Computed values

crystal, space group, case, functional, calculated bandgap energy [eV], measured
Cd₂ZnSe₃, Cmc2₁, -, HSE12, 2.06, "Cd2ZnSe3 (alloy, P63mc): band gap = 1.99 eV (295 K, photoluminescence)"
Sc₃Ga₄AlAs₈, Pm, -, GW (G0W0@r2SCAN), 1.53, -
Sr2La3ScSn2O12, R3, -, HSE06 hybrid DFT, 5.55, -
Cu₂MoWO₇, P1̄, -, HSE06 hybrid DFT, 1.22, -
Mo2SSe2Te, Cm, -, rVV10, 0.74, -
FrK₂NbO₄, I4̄2m, -, vdW-DF-cx, 3.80, -
Ir₂InGa, P4/mmm, "(110) face, 10.5 Å thick film", GGA-PBEsol, 0.00, -
CuAu₅Sn₄, -, "(110) film, around 12 angstroms thick, outermost tin swapped out for silicon", HSE06 hybrid DFT, 0.00, -
PtPd4, I4/m, "(110) surface, 4.3 Å film", r2SCAN meta-GGA, 0.00, -
In₂AlN₃, P3̄m1, "(101̄0) face, 8.2 Å thick film", DFT-LDA, 0.00, -
Al₂Ga₂Se₃S₂, Cm, -, HSE06 hybrid DFT, 0.00, -
V₅RhPt₄, P4/mmm, -, HSE12s, 0.00, -
AsAgSe₂, R3̄m, -, HSE06 hybrid DFT, 0.37, "AsAgSe2 (rocksalt (B1), Fm-3m): band gap = 0.9 eV"
TaSi₂C₃, I4̄m2, "(100) face, 9.5 Å thick film", GGA-PBEsol, 0.00, -
Mn₈Os₂SiGe, C2/m, -, HSE06 hybrid DFT, 0.00, -
InAl₂PSb₂, P3m1, "(112̄0) face, 10.7 Å thick film", HSE06 hybrid DFT, 1.13, -